DFT results

Formula & Symmetry & System & Theory & Remark & Result & measured \\
\hline
Zn₆S₅Te & #156 & Br-on-S substitution (site 4 of 5), site fraction 1/20 & PBEsol & - & unit-cell parameter a 3.906 Å; cell parameter along the c axis 19.05 Å; average distance from the impurity site to the 4 nearest atoms 2.635 Å; relative change in volume per atom 1.930 % & - \\
B₄Sb₃P & #215 & - & PET-OMAD-S+D3(BJ) (machine-learned potential) & - & volume 15.6 Å^3/atom & - \\
L10 NiFe & - & (101) surface plane, t_film = 8.2 Å & LDA & - & net magnetic moment μ 1.69 μB per atom & - \\
Zr2TiSi3O12 & P2 & - & PBE & doubtful: the cell and its end members may not have kept one structure & mixing energy relative to TiSiO₄ and ZrSiO₄ in the P2 structure -6.502 meV per atom & - \\
MgCdZn₂O₄ & #38 & - & PBE & doubtful & low-frequency dielectric constant 9.6 & - \\
Cu₂ZnO₄ & #70 & - & PBEsol & - & unit-cell parameter a 7.661 Å; unit-cell edge length b 7.662 Å; cell parameter along the c axis 10.39 Å & - \\
wurtzite AlN & #186 & - & PBEsol & - & volume 10.5 Å^3/atom & volume 10.43 Å³/atom (diffraction) \\
MoNi₃ & #59 & (100) surface plane, t_film = 8.5 Å & r2SCAN & - & calculated VBM–CBM gap 0.00 eV & - \\